We ran r2SCAN meta-GGA on silver gallium aluminum oxide (Ag2GaAlO4) in Pmma, #51 and found that its ρ_calc is 6.800 g/cm³, its mean NN distance is 1.976 Å, its unit-cell parameter a is 12.34 Å, its b is 2.930 Å, its c is 5.086 Å and its average of the 2 shortest interatomic distances from the Ag site is 2.106 Å.
We ran r2SCAN meta-GGA on copper indium gallium oxide (Cu2InGaO4) in C2/m, #12 and found that its ρ_calc is 6.354 g/cm³, its mean NN distance is 1.896 Å, its unit-cell parameter a is 11.62 Å, its b is 3.127 Å, its c is 5.465 Å and its interaxial angle β in the conventional cell is 98.52 °.
When NbRu5 in Cmmm is calculated with r2SCAN meta-GGA, the ρ_calc is 11.60 g/cm³, the mean NN distance is 2.640 Å, the unit-cell parameter a is 3.826 Å, the b is 11.75 Å, the c is 3.810 Å and the avg. distance from Ru to its 8 NNs is 2.675 Å.
We ran r2SCAN meta-GGA on In4AlPAs4 in Imm2, #44 and found that its ρ_calc is 5.083 g/cm³, its mean NN distance is 2.570 Å, its unit-cell parameter a is 4.218 Å, its b is 4.230 Å, its c is 29.92 Å and its average of the 4 shortest interatomic distances from the Al site is 2.464 Å.
Measurements on Rb2PdH4 (P42/mnm) find a = 5.827, c = 8.495 Å. We ran r2SCAN meta-GGA on rubidium palladium hydride (Rb2PdH4) in P42/mnm, #136 and found that its ρ_calc is 3.171 g/cm³, its mean NN distance is 2.026 Å, its unit-cell parameter a is 5.865 Å, its c is 8.566 Å and its avg. distance from Rb to its 8 NNs is 2.993 Å.
We ran r2SCAN meta-GGA on AgCuIn2SeS3 in P1, #1 and found that its ρ_calc is 5.061 g/cm³, its mean NN distance is 2.400 Å, its unit-cell parameter a is 5.728 Å, its b is 5.748 Å, its c is 6.999 Å and its avg. distance from Se to its 4 NNs is 2.582 Å.
We ran r2SCAN meta-GGA on CaZrCu2 in P4/mmm and found that its ρ_calc is 5.469 g/cm³, its mean NN distance is 2.840 Å, its unit-cell parameter a is 3.377 Å, its c is 6.880 Å and its average of the 13 shortest interatomic distances from the Cu site is 3.068 Å.
When CuSn in P2/m is calculated with DFT (PBEsol), the ρ_calc is 8.058 g/cm³, the mean NN distance is 2.608 Å, the unit-cell parameter a is 5.554 Å, the b is 3.454 Å, the c is 6.342 Å and the interaxial angle β in the conventional cell is 112.2 °.
When SrCaMg4Zn2Sn2 in Amm2, #38 is calculated with r2SCAN meta-GGA, the ρ_calc is 3.925 g/cm³, the mean NN distance is 2.860 Å, the unit-cell parameter a is 6.396 Å, the b is 6.385 Å, the c is 12.29 Å and the average of the 5 shortest interatomic distances from the Zn site is 2.775 Å.
When CdHe2HfF6 in Fm-3m, #225 is calculated with r2SCAN meta-GGA, the ρ_calc is 4.557 g/cm³, the mean NN distance is 2.220 Å, the unit-cell parameter a is 8.443 Å and the average of the 6 shortest interatomic distances from the Hf site is 2.001 Å.
When ScCuAu3Sn in R3m is calculated with r2SCAN meta-GGA, the ρ_calc is 12.25 g/cm³, the mean NN distance is 2.753 Å, the unit-cell parameter a is 5.566 Å, the c is 12.40 Å, the avg. distance from Cu to its 6 NNs is 2.618 Å and the avg. distance from Au to its 6 NNs is 2.728 Å.
We ran r2SCAN+D3(BJ) on HfSn2S3Se3 in P3m1, #156 and found that its ρ_calc is 5.677 g/cm³, its mean NN distance is 2.611 Å, its unit-cell parameter a is 3.724 Å, its c is 18.24 Å and its average of the 6 shortest interatomic distances from the Hf site is 2.612 Å.
When Hg4Cu in I4/mmm is calculated with r2SCAN meta-GGA, the ρ_calc is 13.23 g/cm³, the mean NN distance is 2.900 Å, the unit-cell parameter a is 3.082 Å, the c is 22.88 Å and the average of the 12 shortest interatomic distances from the Hg site is 3.212 Å.
When V2MoCr in F-43m (+3% biaxial strain in the (001) plane) is calculated with r2SCAN meta-GGA, the ρ_calc is 7.542 g/cm³, the mean NN distance is 2.616 Å, the shortest Cr nearest-neighbour distance is 2.616 Å, the longest Cr–X distance (X = first-shell neighbor) is 2.616 Å and the lattice strain Δd/d0 of the (001) planes is -2.281 %.
When NbNiGe in P4/nmm is calculated with r2SCAN meta-GGA, the ρ_calc is 8.711 g/cm³, the mean NN distance is 2.466 Å, the unit-cell parameter a is 3.625 Å, the c is 6.506 Å and the average of the 9 shortest interatomic distances from the Nb site is 2.798 Å.
We ran r2SCAN+D3(BJ) on ScAt3 in Cmcm, #63 and found that its ρ_calc is 6.899 g/cm³, its mean NN distance is 3.011 Å, its unit-cell parameter a is 3.907 Å, its b is 14.06 Å, its c is 11.83 Å and its average of the 8 shortest interatomic distances from the Sc site is 3.235 Å.
When Re4S4Te3Se in R3m, #160 is calculated with r2SCAN meta-GGA, the ρ_calc is 8.786 g/cm³, the mean NN distance is 2.473 Å, the unit-cell parameter a is 7.042 Å, the c is 17.62 Å, the avg. distance from Te to its 3 NNs is 2.804 Å and the avg. distance from Se to its 3 NNs is 2.690 Å.
When zirconium niobium nitride (ZrNbN2) in Pmma, #51 is calculated with r2SCAN meta-GGA, the ρ_calc is 7.773 g/cm³, the mean NN distance is 2.249 Å, the unit-cell parameter a is 5.530 Å, the b is 3.075 Å, the c is 5.330 Å and the average of the 6 shortest interatomic distances from the Zr site is 2.251 Å.
We ran r2SCAN meta-GGA on In2B3P5 in Imm2, #44 and found that its ρ_calc is 4.282 g/cm³, its mean NN distance is 2.086 Å, its unit-cell parameter a is 3.481 Å, its b is 18.66 Å, its c is 4.977 Å and its average of the 4 shortest interatomic distances from the In site is 2.495 Å.
We ran r2SCAN meta-GGA on platinum indium silicide (PtInSi) in F-43m, #216 and found that its ρ_calc is 9.764 g/cm³, its mean NN distance is 2.653 Å, its unit-cell parameter a is 6.126 Å and its average of the 4 shortest interatomic distances from the In site is 2.653 Å.
We ran HSE06 hybrid DFT on Li2SnGeSeS3 in Cm and found that its ρ_calc is 3.496 g/cm³, its mean NN distance is 2.347 Å, its unit-cell parameter a is 8.471 Å, its b is 9.220 Å, its c is 6.043 Å and its interaxial angle β in the conventional cell is 130.0 °.
When Sc2Au3Zn intermetallic in P-3m1, #164 is calculated with r2SCAN meta-GGA, the ρ_calc is 11.38 g/cm³, the mean NN distance is 2.791 Å, the unit-cell parameter a is 4.696 Å, the c is 5.702 Å and the average of the 8 shortest interatomic distances from the Au site is 2.878 Å.
As measured, unstrained BN (cubic, F-43m) has a density of 3.49 g/cm³ (polycrystal, compact pressed at 2440 C, no residual graphitic BN, water immersion). When BN in F-43m, #216 (-1.2% axial strain in the [001] direction) is calculated with r2SCAN meta-GGA, the ρ_calc is 3.521 g/cm³, the mean NN distance is 1.561 Å, the shortest B nearest-neighbour distance is 1.561 Å, the longest B–X distance (X = first-shell neighbor) is 1.561 Å and the mean lateral strain ε_lat is 0.222 %.
We ran HSE06 hybrid DFT on yttrium indium fluoride (YInF6) in Fm-3m, #225 and found that its ρ_calc is 3.447 g/cm³, its mean NN distance is 2.087 Å, its unit-cell parameter a is 8.491 Å and its average of the 6 shortest interatomic distances from the In site is 2.075 Å.